First-principles data

Formula	Space group	System	Functional	Remark	Result	experiment
TaW4	No. 12	partner: Zn(0001)	r²SCAN+rVV10	-	DFT (r2SCAN+rVV10) work of adhesion to the zinc (0001) surface 3.86 J m⁻²; wetting ratio W_ad/2γ with Zn(0001) (r²SCAN+rVV10) 3.25	-
cubic SrTiO3 (100) with a cubic RuAl (110) overlayer	-	-	r²SCAN+rVV10	this method failed a lab check: work of separation	separation work 1.63 J m⁻²	-
tetragonal BaTiO3 (100) with a cubic RbF (100) overlayer	-	-	r²SCAN+rVV10	-	separation work 1.74 J m⁻²; minimum atom–atom distance between film and substrate 2.06 Å; interfacial dipole shift -2.66 eV	-
cubic Cs2SnCl6 (111) with a rhombohedral BaGeF6 (11-20) overlayer	-	-	r²SCAN+rVV10	-	separation work 0.291 J m⁻²; minimum atom–atom distance between film and substrate 2.91 Å; interfacial dipole shift 0.658 eV	-
rhombohedral B (10-11) with a zinc-blende AlSb (111)B overlayer	-	-	r²SCAN+rVV10	-	minimum atom–atom distance between film and substrate 2.06 Å; interfacial dipole shift -0.506 eV	-
hexagonal AlN (10-10) with a fcc Al (100) overlayer, fit 2	-	-	r²SCAN+rVV10	-	minimum atom–atom distance between film and substrate 1.89 Å; interfacial dipole shift 0.569 eV	-
TaNbN2	P-6m2	-	DFT-r2SCAN	-	K_0 347 GPa	-
Fm-3m NaF(100) on P63/mmc LiO(0001)	-	-	r²SCAN+rVV10	-	separation work 0.778 J m⁻²; minimum atom–atom distance between film and substrate 1.78 Å; interfacial dipole shift 0.854 eV	-
Hf on a CdS (0001) substrate	-	-	DFT-r2SCAN	-	interface energy E_int -1.17 J m⁻²	-
TaB	Cmcm	-	DFT-r2SCAN	-	K_0 301 GPa	bulk modulus = 302 GPa (compression measurement)
orthorhombic SrSnO3 (001) with an orthorhombic RuB2 (110) overlayer	-	-	r²SCAN+rVV10	this method failed a lab check: work of separation	separation work 2.84 J m⁻²	-
rhombohedral InF3 (01-12) with a β-Mo2N (101) overlayer	-	-	r²SCAN+rVV10 with HSE06 band edges	this method failed a lab check: a barrier's change between two metals on one substrate	n-type Schottky barrier 0.707 eV; p-type Schottky barrier 5.73 eV	-
antifluorite Li2O (111) deposited on monoclinic NiPS3 (001)	-	-	r²SCAN+rVV10 with HSE06 band edges	-	valence band step from NiPS3 to Li2O 1.00 eV; conduction band step from NiPS3 to Li2O 4.67 eV	-
bilayer SiSb2Te4	-	-	r²SCAN+rVV10	-	normal stiffness per unit area 34.0 GPa/nm; shear-mode force constant per unit area 10.4 GPa/nm; spacing between the closest atomic planes of the two layers 3.01 Å	-
cubic ZnS (110) deposited on rhombohedral GeSb2Te4 (0001)	-	-	r²SCAN+rVV10 with HSE06 band edges	-	valence band step from GeSb2Te4 to ZnS -1.88 eV; conduction band step from GeSb2Te4 to ZnS 1.30 eV	-
β-Al0.25In0.5Ga1.25O3/β-Ga0.75Al1.25O3 (substrate: β-Ga2O3(010))	-	-	a dielectric-dependent hybrid+SOC	-	conduction band step from β-Al0.25In0.5Ga1.25O3 to β-Ga0.75Al1.25O3 1.57 eV; calculated E_g(β-Al0.25In0.5Ga1.25O3) 4.58 eV; calculated E_g(β-Ga0.75Al1.25O3) 6.37 eV	-